[rev-vdW-DF2] Ge2SnSe2Te (Imm2, orthorhombic), strained +1.5% in shear between [001] and [100]: theoretical smallest direct gap = 0.247 eV
[PET-MAD-S 1.6 (machine-learned potential)] layered hexagonal scandium nitride: average volume per atom = 13.3 Å³/atom; vs measured: ScN (Fm-3m): volume 11.39 Å³/atom (diffraction)
[LDA] ζ′-Au5Sn, -4.5% strain applied along the [1-100] axis: average volume per atom = 17.2 Å³/atom; vs measured: unstrained Au5Sn (R32): volume 17.88 Å³/atom (diffraction)
[LDA] AlZn (P4/mmm, tetragonal): D(E) averaged from about 0.2 eV below to about 0.2 eV above EF = 0.378 states/eV per atom, average electron speed at the Fermi level = 13.90 10⁵ m/s
[MACE-MPA-0 (machine-learned potential)] Zr10AlPb6Sn (P-31m, trigonal): average volume per atom = 22.9 Å³/atom
[PBE+D3(BJ)] HfSnS2Se2 (P3m1), -3% biaxial strain in the (0001) plane: average electron effective mass = 0.41 m_0
[PBE] Ti2CoCu (P4/mmm), +2% biaxial strain in the (100) plane, other dimensions held: average nearest-neighbour interatomic distance = 2.637 Å, shortest Ti–neighbor distance in the first coordination shell = 2.613 Å, longest Ti bond length in the first coordination shell = 3.369 Å
[PBE] CeCuBi (F-43m, cubic), lattice parameters set to CePdBi values (remark: doubtful): D(E) averaged from about 0.2 eV below to about 0.2 eV above EF = 3.036 states/eV per atom
[PBEsol] Co3Fe (Pm-3m): lowest optical-branch frequency at the BZ center (negative for an imaginary mode) = 202.5 cm^-1
[PBE] yttrium oxyselenide (P-3m1, trigonal), +2% strain applied along the [0001] axis: average volume per atom = 17.7 Å³/atom
[PET-OMAD-S (machine-learned potential)] NbSiC2 (P3m1): formation energy per atom = 0.06 eV per atom
[MACE-MPA-0 (machine-learned potential)] Zn4AlVO8 (P2/m), +0.8% uniaxial strain along [001]: average volume per atom = 10.7 Å³/atom